First-principles data

The (1 0 0) surface plane of CeIr2Ge2 [P4/nmm, #129] (8.4 Å thick layer) was studied in SOGGA, where its calculated bandgap energy equals 0.00 eV.
BaCaTe2 [P4/mmm, #123] was studied in hybrid DFT (HSE06), where its calculated bandgap energy equals 2.32 eV.
Cd4SeTe3 [Amm2] was studied in DFT (r2SCAN), where its calculated bandgap energy equals 0.83 eV.
The (1 0 0) surface plane of Pt10GeSi4 [C2/m, #12] (10.2 Å thick layer) was studied in MS1, where its calculated bandgap energy equals 0.00 eV.
La3Pt3InSn2 [Amm2, #38] was studied in hybrid DFT (HSE06), where its calculated bandgap energy equals 0.00 eV.
CuAgIn12Bi2 [I4/mmm, #139] was studied in DFT (r2SCAN), where its calculated bandgap energy equals 0.00 eV.
Within WC, the (10-10) surface plane of WNi2 [P6/mmm, #191] (10.5 Å thick layer) is found to have a calculated bandgap energy of 0.00 eV.
Within hybrid DFT (HSE06), the (0 1 0) surface plane of Ti2Ta4Nb [P-1, #2] (6.1 Å thick layer) is found to have a calculated bandgap energy of 0.00 eV.
Within HISS, Ag8Al [I4/mmm, #139] is found to have a calculated bandgap energy of 0.00 eV.
A freestanding sheet of PtSe4 [P2_1/c, #14] (layer count 2) was studied in rVV10, where its calculated bandgap energy equals 0.00 eV.
A freestanding sheet of Au2BrI [P4_2cm, #101] (layer number N = 1) was studied in HISS, where its calculated bandgap energy equals 3.08 eV.
Within DFT (PBEsol), the (100) surface of TiCoAl [I4mm] (7.0 Å film) is found to have a calculated bandgap energy of 0.00 eV.
Within HSE12s, the (001) surface of K2Ag2GeS4 [Fddd] (10.4 Å film) is found to have a calculated bandgap energy of 3.29 eV.
Within sX-LDA, a freestanding sheet of PtS2 [Pbca, #61] (layer count 3) is found to have a calculated bandgap energy of 2.07 eV. As measured, PtS2 (1T layered, P-3m1) has a band gap of 1.03 eV (few layers, film, 3.8 nm, 77 K, STS).
Within HISS+SOC, a freestanding sheet of Bi2In3SbTe9 [Cm, #8] (layer count 2) is found to have a calculated bandgap energy of 0.41 eV.
Within GW (G0W0 from HSE06), a sheet of SbSeCl [P63mc] (1 layer) is found to have a calculated bandgap energy of 2.81 eV.